{"formula": "AlB5As6", "sg": "#38", "case": "under 0.5 GPa pressure", "xc": "GFN1-xTB (tight binding)", "DOS within ~0.4 eV of E_F [states/eV per atom]": 0.108}
{"formula": "HfZrMo4N6 (hafnium zirconium molybdenum nitride)", "sg": "#146", "case": "ε_biax = +0.8% in the (0001) plane", "xc": "BLYP", "DOS within ~0.4 eV of E_F [states/eV per atom]": 0.441}
{"formula": "Al6C5 (aluminum carbide)", "sg": "#12", "xc": "PBEsol+SOC", "DOS within ~0.4 eV of E_F [states/eV per atom]": 0.356}
{"formula": "zirconium ruthenium phosphide (ZrRuP)", "sg": "#62", "xc": "SCAN", "DOS within ~0.4 eV of E_F [states/eV per atom]": 0.503}
{"formula": "TiMoTe4 (titanium molybdenum telluride)", "sg": "#11", "xc": "PBE+D3(BJ)", "DOS within ~0.4 eV of E_F [states/eV per atom]": 0.456}
{"formula": "Zr3Si3P8", "sg": "P-6", "case": "at 20 GPa", "xc": "DFT-LDA", "DOS within ~0.4 eV of E_F [states/eV per atom]": 0.353}
{"formula": "Nb3CN2", "sg": "#12", "case": "-2.25% biaxial (001) strain at constant perpendicular cell length", "xc": "DFT (PBEsol)", "DOS within ~0.4 eV of E_F [states/eV per atom]": 0.403, "strain energy per atom [meV per atom]": 28.95, "average in-plane normal stress (+ tensile, − compressive) [GPa]": -20.15}
{"formula": "DyLaRu6C4", "sg": "P6/mmm", "case": "+3.6% biaxial strain in the (11-20) plane, other dimensions held", "xc": "r2SCAN meta-GGA", "DOS within ~0.4 eV of E_F [states/eV per atom]": 0.586, "spin polarization around the Fermi energy [%]": -28.70, "largest on-site spin moment [μ_B]": 4.833}
{"formula": "NbMo2ReS8 (niobium molybdenum rhenium sulfide)", "sg": "#187", "case": "ε_biax = -2.25% in the (0001) plane", "xc": "DFT-LDA", "DOS within ~0.4 eV of E_F [states/eV per atom]": 0.411, "largest on-site spin moment [μ_B]": 0.000}
{"formula": "Li2Pt7Pd7 intermetallic", "sg": "#8", "case": "+1.6% biaxial (010) strain at constant perpendicular cell length", "xc": "AM05", "DOS within ~0.4 eV of E_F [states/eV per atom]": 1.131}
{"formula": "manganese mononitride (MnN)", "sg": "#119", "case": "ε_biax = +1.5% in the (001) plane", "experiment": "unstrained MnN (theta-MnN, tetragonally distorted NaCl type, I4/mmm): ordered moment = 3.3 μB (for Mn, 300 K, neutron powder diffraction)", "xc": "WC", "DOS within ~0.4 eV of E_F [states/eV per atom]": 0.858, "largest on-site spin moment [μ_B]": 1.453}
{"formula": "ordered Si3.5Ge1.5C2", "sg": "#160", "case": "under 1.5 GPa pressure", "xc": "PBE+D2", "DOS within ~0.4 eV of E_F [states/eV per atom]": 0.238}
{"formula": "ZrTa7Si8 (zirconium tantalum silicide)", "sg": "#47", "xc": "DFT (PBEsol)", "DOS within ~0.4 eV of E_F [states/eV per atom]": 0.430}
{"formula": "Ta5NbN6", "sg": "Cm", "case": "+3% uniaxial strain along [100]", "xc": "DFT (PBEsol)", "remark": "doubtful", "DOS within ~0.4 eV of E_F [states/eV per atom]": 0.118}
{"formula": "PdNi2 intermetallic", "sg": "#71", "case": "AFM stacking of FM (010) layers", "xc": "DFT (PBE)", "remark": "doubtful", "DOS within ~0.4 eV of E_F [states/eV per atom]": 1.977}
{"formula": "Sn5Si9 (tin silicide)", "sg": "#160", "case": "in the Ge5Si9 lattice", "xc": "DFT (PBE)", "DOS within ~0.4 eV of E_F [states/eV per atom]": 0.168}
{"formula": "HfZr2TiSi8 (hafnium zirconium titanium silicide)", "sg": "#38", "xc": "WC", "DOS within ~0.4 eV of E_F [states/eV per atom]": 0.286}
{"formula": "NbRh6Ge6 (niobium rhodium germanide)", "sg": "#191", "xc": "DFT (PBEsol)", "DOS within ~0.4 eV of E_F [states/eV per atom]": 0.473}
{"formula": "RuCoPd2Si8 (ruthenium cobalt palladium silicide)", "sg": "#99", "case": "ε_biax = +1.5% in the (001) plane", "xc": "DFT (PBEsol)", "DOS within ~0.4 eV of E_F [states/eV per atom]": 0.296, "strain energy per atom [meV per atom]": 2.478, "average in-plane normal stress (+ tensile, − compressive) [GPa]": 1.613}
{"formula": "Nb3WO8 (niobium tungsten oxide)", "sg": "#65", "case": "ε_biax = +0.75% in the (100) plane", "xc": "DFT (PBEsol)", "DOS within ~0.4 eV of E_F [states/eV per atom]": 0.471, "strain energy per atom [meV per atom]": 2.173, "average in-plane normal stress (+ tensile, − compressive) [GPa]": 4.459}
{"formula": "ordered SnS1.5Te0.5", "sg": "#156", "case": "ε_biax = -2.4% in the (0001) plane", "xc": "rev-vdW-DF2", "DOS within ~0.4 eV of E_F [states/eV per atom]": 0.308}
{"formula": "Li2CoNiO4 (lithium cobalt nickel oxide)", "sg": "#74", "case": "initial space group Imma (variant 1)", "xc": "r2SCAN meta-GGA", "DOS within ~0.4 eV of E_F [states/eV per atom]": 0.233, "spin polarization around the Fermi energy [%]": 82.32, "largest on-site spin moment [μ_B]": 0.968}
{"formula": "VTaO4", "sg": "I41md", "case": "-1% biaxial strain in the (001) plane", "xc": "DFT-LDA", "DOS within ~0.4 eV of E_F [states/eV per atom]": 0.384, "spin polarization around the Fermi energy [%]": 86.54, "largest on-site spin moment [μ_B]": 1.696}
{"formula": "TaMoSn2S8 (tantalum molybdenum tin sulfide)", "sg": "#25", "xc": "r²SCAN+rVV10", "DOS within ~0.4 eV of E_F [states/eV per atom]": 0.328}